trigonal I2La2P (P-3m1)
functional: r2SCAN+rVV10
formation energy per atom: -1.83 eV atom⁻¹

cubic MgN4Ti3 (Pm-3m)
functional: DFT-r2SCAN
formation energy with respect to competing phases: 7 meV atom⁻¹
total density of states (TDOS) at EF: 0.24 per eV per atom

orthorhombic BiCsPd (Cmcm), spin-unpolarized
functional: r2SCAN+rVV10
volume: 31.5 Å³ per atom

zinc-blende MnSe
functional: DFT-r2SCAN
largest site-resolved magnetic moment: 4.25 μB
saturation magnetisation μ_0M_s: 0.00 T
energetic preference for ferromagnetism over the lowest-lying alternative ordering: -137 meV per magnetic atom

RaPb2As2 (R-3m)
functional: r2SCAN+rVV10
calculated minimum direct band gap: 0.07 eV

cubic OsTeZr (F-43m)
functional: DFT-r2SCAN
net spin moment: 0.00 μB per atom

YNbP (Pnma)
functional: DFT-r2SCAN
formation energy per atom: -1.11 eV atom⁻¹

cubic K3NbS4 (I-43m)
functional: r2SCAN+D3
net spin moment: 0.00 μB per atom

LiPtAl2 (Fm-3m)
functional: DFT-r2SCAN
formation energy per atom: -0.89 eV atom⁻¹

trigonal F9Pb3Rb2Tl (P31m)
functional: DFT-HSE06
calculated VBM–CBM gap: 5.30 eV

ε-H2Zr (I4/mmm)
functional: PBEsol, quasi-harmonic to first order
mean linear thermal expansivity at room temperature calculated with the PBEsol functional: 6.2 ppm/K
average linear thermal expansion coefficient from 300 to 1000 K calculated with PBEsol: 10.6 ppm/K
thermodynamic Gruneisen parameter γth from PBEsol at room temperature: 1.29
expt.: linear thermal expansion coefficient = 9.3 10⁻⁶/K (polycrystal, 297 to 573 K, X-ray diffraction)

monoclinic FO2RbSe (Cc)
functional: at 0 K, r2SCAN
maximum clamped Pockels coefficient r^S: 11.89 pm/V
maximum clamped electro-optic figure of merit n³r: 54.0 pm/V
maximum clamped EO figure of merit n³r/εr (εr in the field direction): 6.71 pm/V